compound  space group  case  method  calculated band gap [eV]  experiment
triclinic Ag$_4$TeS$_7$  P1, No. 1  -  sX-LDA  1.96  -
rhombohedral Hg$_2$Zn$_3$S$_2$Te$_3$  R3m, No. 160  (10$\bar{1}$0) plane strained biaxially by +1%  LDA  0.00  -
orthorhombic LiMgVO$_4$  Cmcm, No. 63  -  HSE06  5.02  band gap 3.43 eV (powder, UV-Vis diffuse reflectance)
rhombohedral LaH$_2$Br  R$\bar{3}$m, No. 166  at 6 gigapascals  HSE06+D3  3.25  -
cubic ScCo$_4$Au  F$\bar{4}$3m, No. 216  -  LDA  0.00  -
tetragonal NaCdAsO$_4$  I$\bar{4}$, No. 82  fixed NaZnAsO$_4$ cell  PBEsol  2.42  -
monoclinic KGeTaO$_5$  C2/c, No. 15  -  v2-sregTM  3.55  -
monoclinic Ra$_2$Mg$_4$Se$_3$S$_3$  C2, No. 5  -  r2SCAN  2.43  -
4H-tin(IV) sulfide  -  -  B3LYP  2.49  band gap 2.22 eV (4-layer polytype, optical absorption)
ScRhCuSi  F-43m  on the lattice of ScRhCuAl  HSE06  0.00  -
CdHg2Zn2S5  R3m  on the lattice of MgHg2Zn2S5  mBJ  1.78  -
trigonal GaAl$_2$P$_3$  P3m1, No. 156  -  HSE06  2.26  -